{"formula": "Y2La2Si3", "sg": "No. 187", "case": "at 1.5 GPa", "xc": "GGA-PBE", "average volume per atom [Å3/atom]": 30.6}
{"formula": "GaSnC2", "sg": "R-3m", "case": "at 7.5 GPa", "xc": "CHGNet 0.3.0 (machine-learned potential)", "average volume per atom [Å3/atom]": 11.7}
{"formula": "Co2Pd", "sg": "P-6m2", "xc": "GGA-PBEsol", "average volume per atom [Å3/atom]": 12.0}
{"formula": "tetragonal tungsten disilicide", "case": "biaxial ε∥ = -3.6%, (001) plane", "xc": "r²SCAN", "average volume per atom [Å3/atom]": 12.6, "experimental value": "unstrained WSi2 (I4/mmm): volume 13.48 Å³/atom (diffraction)"}
{"formula": "naquite (iron monosilicide)", "case": "-3% uniaxial strain parallel to [111]", "xc": "SevenNet-0 (machine-learned potential)", "average volume per atom [Å3/atom]": 10.9}
{"formula": "MoPt", "sg": "P-6m2", "case": "-3% biaxial strain in the (0001) plane", "xc": "MEAM (force field)", "average volume per atom [Å3/atom]": 14.5}
{"formula": "SnGe2O6", "sg": "C222", "xc": "MACE-MPA-0+D3(BJ) (machine-learned potential)", "average volume per atom [Å3/atom]": 18.4}
{"formula": "In4TeSe2S", "sg": "No. 156", "case": "P3m1 atomic arrangement with 0% mixed pairs", "xc": "PET-OMat-S+D3(BJ) (machine-learned potential)", "average volume per atom [Å3/atom]": 30.1}
{"formula": "rocksalt indium nitride", "case": "biaxial ε∥ = +0.75%, (001) plane", "xc": "MACE-MPA-0 (machine-learned potential)", "average volume per atom [Å3/atom]": 13.0, "experimental value": "unstrained InN (P63mc): volume 15.39 Å³/atom (diffraction)"}
{"formula": "Cu2SeSO8", "sg": "Amm2", "xc": "SevenNet-0 (machine-learned potential)", "average volume per atom [Å3/atom]": 12.1}
{"formula": "AlGa2As3", "sg": "No. 156", "case": "+1% uniaxial strain parallel to [11-20]", "xc": "MACE-MPA-0 (machine-learned potential)", "average volume per atom [Å3/atom]": 23.6}
{"formula": "RuSrBaO4", "sg": "No. 107", "xc": "GGA-PBE", "average volume per atom [Å3/atom]": 14.8}
{"formula": "2H-silicon carbide", "case": "+1.2% uniaxial strain parallel to [1-100]", "xc": "EDIP (force field)", "average volume per atom [Å3/atom]": 10.4, "experimental value": "unstrained SiC (P63mc): volume 10.34 Å³/atom (diffraction)"}
{"formula": "tetragonal Ruddlesden–Popper La4310", "xc": "SevenNet-l3i5 (machine-learned potential)", "average volume per atom [Å3/atom]": 12.4, "experimental value": "La4Ni3O10 (Cmce): volume 12.16 Å³/atom (diffraction)"}
{"formula": "PbCdSe2", "sg": "P3m1", "xc": "rSCAN", "average volume per atom [Å3/atom]": 33.8}
{"formula": "TaIrCo2", "sg": "P4/mmm", "xc": "SevenNet-0 (machine-learned potential)", "average volume per atom [Å3/atom]": 13.1}
{"formula": "Cu2SeTe", "sg": "No. 187", "case": "+1.6% uniaxial strain parallel to [0001]", "xc": "GGA-PBEsol", "average volume per atom [Å3/atom]": 18.2}
{"formula": "GeSiO4", "sg": "No. 4", "case": "biaxial ε∥ = -1.5%, (001) plane", "xc": "rigid-ion Morse (force field)", "average volume per atom [Å3/atom]": 17.3}
{"formula": "V2BiYO8", "sg": "No. 119", "case": "biaxial ε∥ = -3%, (110) plane", "xc": "CHGNet 0.3.0 (machine-learned potential)", "average volume per atom [Å3/atom]": 14.1}
{"formula": "Ti2ZrN3", "sg": "No. 139", "case": "-1.5% uniaxial strain parallel to [100]", "xc": "MACE-MPA-0 (machine-learned potential)", "average volume per atom [Å3/atom]": 10.6}
{"formula": "lithium auride", "sg": "No. 166", "xc": "GGA-PBE", "average volume per atom [Å3/atom]": 16.0}
{"formula": "CrVO3", "sg": "R3c", "xc": "PET-OMat-S (machine-learned potential)", "average volume per atom [Å3/atom]": 10.5}
{"formula": "Zn5MgO6", "sg": "No. 156", "xc": "rigid-ion Morse (force field)", "average volume per atom [Å3/atom]": 11.7}
{"formula": "TiZrSe4", "sg": "No. 119", "xc": "PET-OMat-S (machine-learned potential)", "average volume per atom [Å3/atom]": 25.5, "experimental value": "TiZrSe4 (P2/m): volume 23.13 Å³/atom (diffraction)"}